Within vdW-DF-cx, LaPd3Ge (space group Imma) (remark: doubtful: it includes the strain energy of another functional's geometry) is found to have a ΔEf of -0.67 eV/atom.
WTiSn2S8 (space group C2/m) was studied in WC (remark: doubtful: it includes the strain energy of another functional's geometry), where its ΔEf equals -0.71 eV/atom.
Within DFT (LDA), MgAgScSe3 (space group Cm) is found to have an electron effective mass m* of 0.31 m₀.
Within MACE-MPA-0 (machine-learned potential), UCuAs2 (space group P4/nmm) is found to have a cell volume per atom of 18.7 Å3/atom.
Mo4Co2NiAg (space group Pmm2) was studied in hybrid DFT (HSE06), where its density of states within about 0.4 eV of the Fermi energy equals 0.592 states/eV per atom.
Within rVV10, CdBiI (space group P21/m) is found to have a lowest ω_opt(Γ) (< 0 if imaginary) of 22.67 cm⁻¹.
Within TM, RuAuF6 (space group R-3) is found to have a maximum site-projected spin moment of 1.841 μB.
Within DFT (LDA), MgCd3S2TeSe (space group Pm) is found to have an electron effective mass m* of 0.11 m₀.
Within DFT (r2SCAN), NbMnFeGa (space group P-43m) is found to have a ΔEf of -0.14 eV/atom.
ScTi3Bi2P2 (space group P-6m2) (P3m1 ordered phase, 28% dissimilar pairs) was studied in DFT (r2SCAN) (remark: doubtful: a label or description may not fit the structure that was computed), where its ΔEf equals -0.94 eV/atom.
Within MACE-MPA-0 (machine-learned potential), InGaTeS5 (space group P1) is found to have a ΔEf of -0.33 eV/atom.
Experiment gives unstrained V3Pt (A15, Pm-3n) a = 4.814 Å. A15 V3Pt (space group Pm-3n) (-1% uniaxial strain along [111]) was studied in DFT (r2SCAN), where its a equals 4.783 Å, its crystal density equals 10.56 g/cm3, its average nearest-neighbor distance equals 2.460 Å, its minimum distance from Pt to its nearest neighbors equals 2.666 Å, its longest Pt–neighbour distance in the first coordination sphere equals 2.681 Å and its mean strain normal to the load axis equals 0.334 %.
Within DFT (LDA), an ultrathin sheet of As5P (+1.5% equibiaxial in-plane strain) is found to have a hole effective mass mh* harmonically averaged over directions of 0.097 m₀.
1T-titanium disulfide (space group P-3m1) was studied in r2SCAN+D3(BJ), where its Hill shear modulus equals 32.25 GPa, its Young's modulus E in the Hill approximation equals 77.78 GPa, its E − E(C2/m) equals -205.2 meV per atom and its Hill-averaged Poisson ratio equals 0.206.
Within DFT (LDA), Cs2Rb2Mg4Sb3As (space group I4mm) (fixed Cs2K2Mg4Sb3As cell) is found to have a hole effective mass mh* harmonically averaged over directions of 0.486 m₀.
Li2BaCrO4 (space group I-42m) (parallel magnetic moments) was studied in MN15-L, where its maximum site-projected spin moment equals 2.146 μB.
K2CuAuI6 (space group I4/mmm) was studied in AM05, where its electron effective mass m* equals 0.35 m₀.
Within PET-OMat-S (machine-learned potential), CuMo8 (space group I4/mmm) is found to have a Hill shear modulus of 58.67 GPa, a Young's modulus E in the Hill approximation of 161.8 GPa, an elastic stiffness coefficient c11 of 295.8 GPa, an elastic stiffness coefficient c12 of 192.6 GPa, an elastic stiffness coefficient c13 of 164.6 GPa and an elastic stiffness coefficient c33 of 362.2 GPa.
Within SCAN, HfZrAg (space group I4mm) (remark: doubtful: it includes the strain energy of another functional's geometry) is found to have a ΔEf of -0.15 eV/atom.
CoAg (space group R-3m) (-0.8% isotropic strain within the (0001) plane) was studied in DFT (r2SCAN), where its cell volume per atom equals 14.2 Å3/atom.
Si4AsN3O2 (space group P1) (P1 order with 54% unlike pairs) was studied in evGW@r2SCAN, where its theoretical electronic band gap equals 5.42 eV.
Within rMS-RPBEl, NdPt2Zn3 (space group P6/mmm) (remark: doubtful: it includes the strain energy of another functional's geometry) is found to have a ΔEf of -0.70 eV/atom.
FeCoMn (space group Pnma) (uniaxial strain ε = -1% along [010]) was studied in DFT (r2SCAN), where its cell volume per atom equals 10.0 Å3/atom.
Within DFT (LDA), Mn4Fe2PtNi3 (space group P4mm) is found to have a density of states within about 0.2 eV of the Fermi energy of 1.231 states/eV per atom, a spin polarisation of the electronic states near the Fermi level of 43.45 % and a maximum site-projected spin moment of 2.958 μB.
Experiment gives Sc2Te3 (Fddd) at ambient pressure a volume of 29.41 Å³/atom (298 K, diffraction). Within vdW-DF3-opt2, scandium(III) telluride (space group Fddd) (under 2 GPa) is found to have a cell volume per atom of 27.8 Å3/atom.
Within PBEsol+DMFT, Ba2LaRuO6 (space group R-3) is found to have a largest long-lived d-shell local moment in the paramagnetic state of 2.387 μB and a max. instantaneous d moment of 2.698 μB.
Measurements on SnS2 (berndtite, P-3m1) find a band gap of 2.1 eV. SnS2 (space group P42/nmc) was studied in B3PW91, where its theoretical electronic band gap equals 2.06 eV.
indium suboxide (space group Imma) was studied in SevenNet-l3i5 (machine-learned potential), where its ΔEf equals -0.54 eV/atom.
Measurements on CS2 (Cmce) find a highest zone-centre phonon of 1530 cm⁻¹ (ATR infrared). Within HSE06+D3, CS2 (space group P42/mnm) (remark: without LO-TO splitting) is found to have an ω_max(Γ) of 1552 cm⁻¹.
C7H4Cl2Se (space group P21/m) was studied in DD-RSH-CAM, where its theoretical smallest valence-to-conduction band gap at the same k-point equals 2.718 eV.
Within SCAN+rVV10, Li2CdGeS3Se (space group Cm) is found to have an electron effective mass m* of 0.24 m₀.
Within MEAM (force field), CoNi2 (space group C2/m) (remark: without LO-TO splitting) is found to have an ω_max(Γ) of 317 cm⁻¹.